Calculated properties

Y₃InN₄ (Pm3̄m) by DFT (r2SCAN) => V/N 14.3 Å³/atom
ordered PbS₀.₅Se₀.₅ (R3̄m) by rev-vdW-DF2 => V/N 29.1 Å³/atom
Hf₂Cr₃B₆ (Cmmm) by DFT (PBE) => V/N 10.1 Å³/atom
HgNI (P2₁/c), pressure: 4 GPa by DFT (PBE) => V/N 28.3 Å³/atom
LaNiP (P6₃/mmc) by DFT (PBE) => V/N 19.2 Å³/atom
ordered InP₀.₂Sb₀.₈ (R3m) by DFT (PBE) => V/N 34.4 Å³/atom
KGaSe2 (I-42d), +0.8% biaxial strain in the (001) plane by RPBE => V/N 32.4 Å³/atom
Ta₃VO₁₀ (Pm), (001) plane strained biaxially by +1.6% by DFT (PBEsol) => V/N 13.6 Å³/atom
MgCd₂ZnS₄ (Pm), (001) plane strained biaxially by +2.4% by PET-OMat-S (machine-learned potential) => V/N 24.4 Å³/atom
Sc₂AlIn₃N₆ (P1), pressure: 7.5 GPa by SevenNet-0 (machine-learned potential) => V/N 13.9 Å³/atom
NaMgAs (P4/nmm), (001) plane strained biaxially by -1.5% by DFT (PBEsol) => V/N 22.3 Å³/atom [observed: unstrained NaMgAs (P4/nmm): volume 23.18 Å³/atom (diffraction)]
Mg₃Tm (Pm3̄m) by CHGNet 0.3.0 (machine-learned potential) => V/N 24.8 Å³/atom
SnO₂ (Fd3̄m) by PBEsol+U => V/N 28.8 Å³/atom [observed: SnO2 (P42/mnm): volume 11.91 Å³/atom (diffraction)]
InAs (C2/m) by DFT (LDA) => V/N 21.4 Å³/atom [observed: InAs (F-43m): volume 27.79 Å³/atom (diffraction)]
B6N5As (R32) by rev-vdW-DF2 => V/N 10.3 Å³/atom
CsRbSnI₆ (F4̄3m), +0.75% uniaxial deformation along [111] by PET-OMAD-S+D3(BJ) (machine-learned potential) => V/N 38.9 Å³/atom
PbSiC₂ (P4̄m2) by DFT (r2SCAN) => V/N 13.8 Å³/atom
CdMn2O5 (Cmcm) by PBE+U => V/N 12.4 Å³/atom
TmFeGa₄ (Cmcm) by DFT (PBE) => V/N 17.1 Å³/atom
stannite Cu₂ZnSnSe₄, +1.6% uniaxial deformation along [100] by PET-MAD-S 1.6+D3(BJ) (machine-learned potential) => V/N 22.8 Å³/atom [observed: unstrained Cu2ZnSnSe4 (I-42m): volume 22.93 Å³/atom (diffraction)]
HfGeO₄ (P4̄m2) by DFT (PBE) => V/N 10.9 Å³/atom [observed: HfGeO4 (I41/a): volume 10.34 Å³/atom (diffraction)]
HfTi₂MoN₄ (P4/mmm) by MACE-MPA-0 (machine-learned potential) => V/N 10.4 Å³/atom
NiAs-type MnSe (P63/mmc), +1% biaxial strain in the (0001) plane by DFT (LDA) => V/N 17.5 Å³/atom [observed: unstrained MnSe (P63mc): volume 24.70 Å³/atom (diffraction)]
ordered AlSe₀.₅S₀.₅ (R3m) by SevenNet-l3i5+D3(BJ) (machine-learned potential) => V/N 23.0 Å³/atom
Ni₃Nb₂O₈ (C2/c) by PBE+U => V/N 11.3 Å³/atom
marcasite FeS₂ (Pnnm), -1.6% uniaxial deformation along [001] by PET-MAD-S 1.6+D3(BJ) (machine-learned potential) => V/N 13.1 Å³/atom [observed: unstrained FeS2 (Pnnm): volume 13.61 Å³/atom (diffraction)]
WMoS₂Se₂ (P3m1), (0001) plane strained biaxially by +1% by PBE+D3(BJ) => V/N 18.8 Å³/atom
Ag₄CuAl₅ (P6̄m2) by DFT (PBEsol) => V/N 15.7 Å³/atom
layered LiNbO₂, pressure: 4.5 GPa by DFT (r2SCAN) => V/N 9.3 Å³/atom [observed: LiNbO2 (P63/mmc) at ambient pressure: volume 9.66 Å³/atom (diffraction)]
CsCl-type TlI (Pm-3m) by DFT (LDA) => V/N 33.7 Å³/atom [observed: volume 36.99 Å³/atom (diffraction)]
CoNiAl₂ (P4mm) by MACE-MPA-0 (machine-learned potential) => V/N 12.4 Å³/atom
Sc₂GaN₃ (I4/mmm) by DFT (LDA) => V/N 10.4 Å³/atom